Simulation summary

Q: What does r²SCAN give for rhombohedral aluminum fluoride (NSP calculation)?
A: The mean atomic volume is 10.7 Å³ per atom.
In the lab, AlF3 (R-3c) shows a volume of 10.90 Å³/atom (diffraction).

Task: estimate the r²SCAN result for orthorhombic Al₆BeN₁₂Zr₂₄ (space group Amm2) (NSP calculation).
Answer: mean atomic volume 15.7 Å³ per atom

Q: What does r2SCAN+U give for La3SmFe4O12 (space group Pm)?
A: The mean atomic volume is 12.1 Å³ per atom.

Task: estimate the r²SCAN result for orthorhombic Al₄NdNi (space group Cmcm).
Answer: mean atomic volume 17.8 Å³ per atom

Q: What does r2SCAN+rVV10 give for orthorhombic barium indate?
A: The mean atomic volume is 16.9 Å³ per atom.
As measured, Ba2In2O5 (Ima2) has a volume of 16.97 Å³/atom (diffraction).

Q: What does r2SCAN+rVV10 give for cubic thallium hexachlorostannate (space group Fm3̄m)?
A: The mean atomic volume is 26.7 Å³ per atom.
Experiment gives Tl2SnCl6 (Fm-3m) a volume of 27.53 Å³/atom (diffraction).

Task: estimate the r²SCAN result for orthorhombic FeGaY (space group Imma).
Answer: mean atomic volume 18.1 Å³ per atom

Task: estimate the r2SCAN+U result for La5Mo2O12 (space group C2).
Answer: mean atomic volume 15.5 Å³ per atom

Task: estimate the r²SCAN result for orthorhombic B₆Mn₂Y (space group Immm) (NSP calculation).
Answer: mean atomic volume 8.8 Å³ per atom

Task: estimate the HSE06+D3 result for Ag2SnSeS2 (space group Cmc21).
Answer: mean atomic volume 24.6 Å³ per atom

Q: What does r²SCAN give for tetragonal BNb₂ (space group I4/mcm)?
A: The mean atomic volume is 13.7 Å³ per atom.

Q: What does r2SCAN+rVV10 give for In4Se3S (space group P63/mmc)?
A: The mean atomic volume is 28.8 Å³ per atom.